First-principles data

Y-Co-In compound Y2CoIn in Cmcm, no. 63 / DFT-r2SCAN / volume per atom: 24 Å3/atom
Ca-Sc-Zn compound CaSc4Zn5 in P4/mmm, no. 123 / DFT-r2SCAN / volume per atom: 19 Å3/atom
Y6SiTe3Se2 in C2/m, no. 12 / DFT-HSE06 / volume per atom: 27 Å3/atom
Mo-W-Pt-Ni compound Mo2WPt6Ni3 in Cmmm, no. 65 / MACE-MPA-0 (machine-learned potential) / volume per atom: 15 Å3/atom
Ni2PtTe3SeS2 in P1, no. 1 / rev-vdW-DF2 / volume per atom: 20 Å3/atom
HfSnPtS2Se4 in Cm / rev-vdW-DF2 / volume per atom: 23 Å3/atom
Ca-Ag-Pd-Zn compound Ca4Ag3PdZn2 in C2, no. 5 / DFT-HSE06 / volume per atom: 24 Å3/atom
tungsten phosphide in P-6m2, no. 187 / PET-MAD-S 1.6 (machine-learned potential) / volume per atom: 15 Å3/atom [measured: WP (Pnma): volume = 14.39 Å³/atom (diffraction)]
Cd2SnPbAs2Sb2 in C2 / AM05 / volume per atom: 32 Å3/atom
PdBaGeSi2 in I4mm, no. 107 / DFT-PBEsol / volume per atom: 20 Å3/atom
ZnSr2SeO6 in Fm-3m, no. 225 / MACE-MPA-0 (machine-learned potential) / volume per atom: 12 Å3/atom
In2Cd4CuNaS8 in Amm2, no. 38 / DFT-r2SCAN / volume per atom: 25 Å3/atom